Computed values

- ordered ZnSe0.5Te0.5 [P3m1]: Stillinger-Weber (force field) c44 28.30 GPa, Poisson's ratio from the Hill-averaged bulk and shear moduli 0.316, isotropic aggregate VP 4.721 km/s, transverse elastic wave velocity in the polycrystal 2.447 km/s, θD from elastic constants 276.6 K
- TiZrPTe2, ultrathin sheet, +4.8% uniaxial strain in its plane, at right angles to a shortest lattice vector, other dimensions held: DFT-PBE calculated electronic band gap 0.0 eV
- ordered AlSe0.5S0.5 [P-6m2]: GW (G0W0 from PBE) calculated direct band gap 3.291 eV
- PbRuO3 [I4/mcm]: DFT-PBEsol N(E) within ~0.2 eV of EF 0.630 states/eV per atom, spin polarization near the Fermi level -34.12 %, maximum local spin moment 0.895 μ_B
- CdCoF4 [Cmmm]: PET-OMat-S (machine-learned potential) incompressibility 87 GPa
- ordered Mg0.5Zn0.5Br2 [P2/m], on the lattice of MgZnCl4: HSE06@PBE calculated direct band gap 4.881 eV
- MgZnHfSiO6 [R3]: MACE-MPA-0 (machine-learned potential) modulus of rigidity (Hill average) 69.59 GPa, isotropic Young's modulus in the Voigt–Reuss–Hill (VRH) scheme 180.3 GPa, c11 310.4 GPa, c12 126.0 GPa, c13 66.89 GPa, c33 218.3 GPa
- TaVCo4 [F-43m], -3.6% uniaxial strain along [001]: DFT-PBEsol volume per atom 11 Å3/atom
- δ-WN: DFT-PBE N(E) within ~0.2 eV of EF 0.527 states/eV per atom, mean Fermi speed 6.931 10⁵ m/s, modulus of rigidity (Hill average) 163.7 GPa, isotropic Young's modulus in the Voigt–Reuss–Hill (VRH) scheme 429.3 GPa, c11 645.7 GPa, c12 193.0 GPa [experiment: WN (phase not stated): Young's modulus = 390 GPa (single crystal)]
- ZrMoN2 [P-6m2]: DFT (LDA) N(E) within ~0.2 eV of EF 0.520 states/eV per atom, mean Fermi speed 2.763 10⁵ m/s
- ordered Cd0.5Zn0.5O [Cm]: DFT-PBE heat of formation -1.2 eV per atom
- Mg2ZrTiO6 [Fm-3m]: DFT-PBEsol heat of formation -2.6 eV per atom
- TaMo5N6 [P-6m2]: PET-OMat-S (machine-learned potential) minimum optical phonon frequency ω_min at the Γ point (imaginary modes negative) 59.13 cm-1
- NbZrTi2Si4 [Pmmm], +2.4% uniaxial strain along [001]: DFT-PBEsol N(E) within ~0.2 eV of EF 0.513 states/eV per atom, energy difference ΔE with respect to the unstrained lattice 3.724 meV per atom, uniaxial stress (tension positive) 3.446 GPa
- ordered Sc0.5Al0.5N [R-3m]: TPSS volume per atom 10 Å3/atom
- ordered PdGe0.5Si0.5 [Pmn21], +2% biaxial strain in the (100) plane: vdW-DF-cx N(E) within ~0.2 eV of EF 0.258 states/eV per atom
- SnSi4C5 [P3m1], +3.38% shear strain between [1-100] and [11-20]: GFN1-xTB (tight binding) directional harmonic mean hole mass ⟨1/mh*⟩⁻¹ 1.139 m0, energy difference ΔE with respect to the unstrained lattice 5.713 meV per atom, shear stress σs 4.647 GPa
- Mn2Fe5NiB4 [Pm]: DFT (LDA) volume per atom 8 Å3/atom
- CuAu-I-type PtMn, -0.5% biaxial strain in the (110) plane: DFT-PBEsol (remark: not the ground state) volume per atom 14 Å3/atom [experiment: unstrained PtMn (P4/mmm): volume = 14.66 Å³/atom (diffraction)]
- InAlAsSb [Pmm2]: DFT (LDA) minimum optical phonon frequency ω_min at the Γ point (imaginary modes negative) 57.67 cm-1
- MoFeCo2P2 [P-62m], +3% uniaxial strain along [0001], other dimensions held: DFT-PBE N(E) within ~0.4 eV of EF 0.763 states/eV per atom, spin polarization near the Fermi level -17.92 %, maximum local spin moment 1.905 μ_B, energy difference ΔE with respect to the unstrained lattice 10.88 meV per atom, uniaxial stress (tension positive) 9.585 GPa
- Pb2GeS3 [P-3m1], +2.4% biaxial strain in the (0001) plane, other dimensions held: DFT-PBE energy difference ΔE with respect to the unstrained lattice 10.61 meV per atom, ⟨σ∥⟩ (tension positive) 2.767 GPa
- AuCuSn2 [P-3m1]: DFT (LDA) volume per atom 20 Å3/atom
- Sn2SiGeSe8, sheet: DFT-PBE cell parameter a 7.449 Å, b-axis length 12.92 Å, mean nearest-neighbor separation 2.568 Å, z_max − z_min of the atomic positions 3.137 Å, d_min(Sn–first shell) 2.707 Å, longest center-to-vertex distance in the Sn coordination polyhedron 2.724 Å